[PBE] InGa3Al2Sb6 (P3m1), neutral Sb vacancy (next to 1 Al and 3 Ga), 36-atom cell: computed energy separation between the highest filled and lowest empty states = 0.000 eV
[r2SCAN] Mn2BaP2 (1 0 1) surface (#139), 3.6 Å thick film: net magnetization = 1.42 μB per atom
[PBEsol] Pb3C2Ge (C2221): near-Fermi-level density of states (DOS, window half-width ≈ 0.4 eV) = 0.158 states/eV per atom
[LAK] B20 CoSi (0 0 1) surface, 6.6 Å thick film (remark: doubtful: it includes the strain energy of another functional's geometry): surface formation energy = 1.91 J/m²
[PBE] ordered Mg0.5CdZn0.5SO (#38), N replacing S (NS) (next to 2 Zn), 1 of 8 replaced: cell length a = 3.744 angstrom, b = 8.773 angstrom, c lattice constant = 9.265 angstrom, average distance from the dopant site to its 2 nearest neighbors = 1.979 angstrom, volumetric strain based on volume per atom = -2.879 %
[r2SCAN] MoGe2 (1 0 0) surface (#62), 6.3 Å thick film (remark: doubtful: it includes the strain energy of another functional's geometry): surface formation energy = 1.88 J/m²
[PBE] Sn2KCl5 (#140): computed band gap E_g = 3.00 eV
[HSE06] ordered W0.5Mo0.5Se1.5Te0.5, 2D sheet (remark: doubtful): conduction band minimum below the vacuum level = 3.92 eV
[HSEsol] PbSnBa2O6, (100)-oriented film, ≈9-Å-thick layer: conduction band minimum below the vacuum level = 5.25 eV
[PBEsol] Sn2CuAu (11-20) surface (#164), 8.5 Å thick film: near-Fermi-level density of states (DOS, window half-width ≈ 0.2 eV) = 0.430 states/eV per atom
[r2SCAN] B2 CaCd (Pm-3m): near-Fermi-level density of states (DOS, window half-width ≈ 0.4 eV) = 0.617 states/eV per atom
[PBEsol] MgZn4O5 (Cm), neutral Zn vacancy (site 3 of 4), 30-atom cell, from the pure elements: defect formation enthalpy ΔH_f = 5.69 eV
[PBE] Ta2O5 (1 1 0) surface (#65), 7.4 Å thick film: surface formation energy = 0.53 J/m²
[SevenNet-0 (machine-learned potential)] L12 LaPd3 (Pm-3m): volume per atom = 19.0 Å³ per atom; vs expt.: volume 18.85 Å³/atom (diffraction)
[PBEsol] ordered In0.375Ga0.375Al0.25P (#5): reciprocal of the direction-averaged inverse hole effective mass = 0.207 m₀
[SevenNet-l3i5 (machine-learned potential)] In2Ga2AlAs5 (R3m), (11-20) surface, 8.4 Å film: surface formation energy = 0.47 J/m²
[PBE] Li18Si7Ge (P3m1): volume per atom = 15.2 Å³ per atom
[PBE] ordered Hf0.75Zr0.25O2 (#121), neutral missing Hf atom (VHf) (site 2 of 2), 24-atom simulation cell, with respect to the elemental phases: defect formation enthalpy ΔH_f = 16.13 eV
[LDA] ordered Ge0.5Si0.5O2 (#20): computed band gap E_g = 4.68 eV
[LDA] ordered In0.5Al0.5P0.5Sb0.5 (#25), neutral Al on the In site (AlIn), 32-atom simulation cell, with respect to the elemental phases (remark: doubtful: it includes the strain energy of another functional's geometry): defect formation enthalpy ΔH_f = -0.24 eV
[PBEsol] TiSiC2 (P3m1), Nb substituting for Ti (site 2 of 3), 1 in 9: maximum local spin moment = 0.112 μB
[HSE06@PBE] wurtzite LiCl: computed band gap E_g = 7.16 eV; vs expt.: LiCl (Fm-3m): band gap 9.5 eV (approximate, exciton absorption not clearly separated, optical absorption)
[LDA] LiAgTi2 (#99): near-Fermi-level density of states (DOS, window half-width ≈ 0.4 eV) = 0.610 states/eV per atom
[PBEsol] Cu (Fm-3m), Co substituting for Cu, 1 in 27: near-Fermi-level density of states (DOS, window half-width ≈ 0.4 eV) = 0.390 states/eV per atom